trigonal In2AuNi3 [P-3m1] by PBE → a-axis lattice constant 4.402 Å, lattice parameter c 5.405 Å, density ρ 11.03 g cm⁻³, mean NN distance 2.655 Å
NiSi3P4 [I-42m], +3% uniaxial strain along [110] by PET-OMAD-S (machine-learned potential) → volume 17.5 Å3/atom [lab value: unstrained NiSi3P4 (I-42m): volume 17.22 Å³/atom (diffraction)]
tetragonal Ru2LaLiO6 [P4/mmm] by SevenNet-l3i5 (machine-learned potential) (remark: without LO-TO splitting) → top zone-centre optical mode 656 cm-1
cubic calcium titanate [Pm-3m] by HSE06 → theoretical direct band gap 3.881 eV [lab value: CaTiO3 (orthorhombic perovskite, Pnma): smallest direct gap 3.5 eV (Gamma-Gamma, approximate)]
tetragonal Pd5PtMn2 [P4/mmm], constrained to the Mn2PtNi5 lattice by r2SCAN → N(E) within ~0.2 eV of EF 0.691 states/eV per atom, spin polarization P close to the Fermi level -3.30 %, largest atomic spin magnetic moment 3.776 μB
orthorhombic Ti2CaO4 [Cmcm], uniaxial [010] strain of +1.6%, laterally clamped by PBE → theoretical band gap 0.00 eV
monoclinic PtTiS4 [P2/m] by PET-OMat-S (machine-learned potential) (remark: doubtful: it includes the strain energy of another functional's geometry) → enthalpy of formation -0.74 eV atom⁻¹
orthorhombic chromium(II) chloride [Pnn2], -2.4% (001) biaxial strain by PBEsol (remark: doubtful) → effective mass of electrons 1.51 mₑ
rhombohedral Na2HCl [R-3m], +0.5% (10-10) biaxial strain by PBE → lowest zone-center optical phonon frequency (negative if imaginary) 119.5 cm-1, average high-frequency dielectric constant 2.760, orientationally averaged refractive index in the long-wavelength limit 1.661
WO3 [Pm-3m], -1% biaxial strain in the (001) plane by PBEsol (remark: doubtful) → mh* (harmonic average over directions) 1.662 mₑ
trigonal V2Ta2CN3 [P3m1] by MACE-MPA-0 (machine-learned potential) → volume 9.7 Å3/atom
PbCl2-type thorium dioxide by PBEsol → low-frequency dielectric constant 35.7 [lab value: ThO2 (phase not stated): static permittivity 18.9 (298 K, at 0.3 MHz)]